## IrGe (P213)
MS1 results
E_f: -0.18 eV atom⁻¹
lab value: IrGe (Pnma): formation enthalpy = -66.21 kJ/mol (direct synthesis calorimetry)

## triclinic C38H40Cl6N6O2S2 (#2), 2 GPa
rVV10 results
lattice parameter a: 7.831 Å
lattice parameter b: 9.307 Å
unit cell dimension c: 13.56 Å
ρ_calc: 1.651 g/cc
average nearest-neighbor distance: 1.203 Å
minimum first-shell distance around N: 1.166 Å
lab value: C38H40Cl6N6O2S2 (P-1): a = 8.365, b = 10.028, c = 14.09 Å (single crystal, 173 K, single-crystal X-ray diffraction, on the paper's own axes)

## FeSbO4 (C2)
PET-OMat-S (machine-learned potential) results
volume: 21.8 Å^3/atom

## KNbSe3 (Pm-3m)
vdW-DF3-opt2 results
volume: 26.2 Å^3/atom